DFT results

| Formula | Space group | Case | Theory | Result | expt. |
|---|---|---|---|---|---|
| AuSn4InSb4 | P2 | -1.5% uniaxial strain along [001], other dimensions held | GGA-PBEsol | average nearest-neighbor distance 2.908 angstrom; minimum distance from Sb to its nearest neighbors 2.896 angstrom; longest Sb bond length in the first coordination shell 3.588 angstrom | - |
| ScPd2Ga4 | R-3m | -1% uniaxial strain along [11-20] | r²SCAN | volume per atom 16.6 A^3/atom | - |
| PdFeTi₂Sb₂ | I4̄2d | - | r²SCAN | volume per atom 18.2 A^3/atom | - |
| BaRh3Cd2 | P6/mmm | - | HSE06 | DOS within ~0.2 eV of EF 0.463 states/eV per atom | - |
| Sn₂CdCa₄ | R3̄m | pressure: 8 GPa | OFR2 | DOS within ~0.2 eV of EF 0.253 states/eV per atom | - |
| GaFe₈P₄ | I4/m | - | MACE-MPA-0 (machine-learned potential) | elastic constant C44 91.31 GPa; polycrystalline Poisson's ratio ν (Hill average) 0.304; vL (polycrystal) 5.553 km/s; polycrystalline shear wave velocity 2.945 km/s; Debye temperature from elastic constants 430.1 K | - |
| GaYO₃ | Pm3̄m | - | GGA-PBEsol | softest optical mode frequency at q = 0 (negative if unstable) -165.2 cm^-1; mean high-frequency relative permittivity 5.035; long-wavelength index of refraction (isotropic average) 2.244; birefringence Δn (ne − no) 0.000 | - |
| Mo₈W | I4/mmm | - | PET-OMat-S (machine-learned potential) | volume per atom 15.8 A^3/atom | - |
| HfMnF₆ | R3̄ | - | GGA-PBEsol | magnetic moment per atom 0.62 μB per atom | - |
| UCs₂Se₄ | I4/mmm | - | HSE06 | elastic constant C13 7.18 GPa; elastic constant C33 27.67 GPa; elastic constant C44 3.52 GPa; polycrystalline Poisson's ratio ν (Hill average) 0.296 | - |
| 1T-TiS2 | P-3m1 | - | LDA | volume per atom 17.2 A^3/atom | volume 19.14 Å³/atom (diffraction) |
| VNb₂Se₄Te₂ | P3m1 | - | rev-vdW-DF2 | volume per atom 23.6 A^3/atom | - |
| MnCs₂F₆ | P3̄m1 | +1% (0001) biaxial strain | HSE06 | largest atomic spin magnetic moment 2.887 μB | - |
| AsAl3N3Sb | Cm | - | r²SCAN | mean As-site bond distance (CN = 3) 2.570 angstrom | - |
| SnLa₂MgO₆ | R3̄ | lattice parameters set to MgLa₂VO₆ values | HSE06 | theoretical direct gap Eg,dir 6.460 eV | - |
| Pd₉La₂Sr | R3̄m | pressure: 8 GPa | GGA-PBEsol | volume per atom 17.7 A^3/atom | - |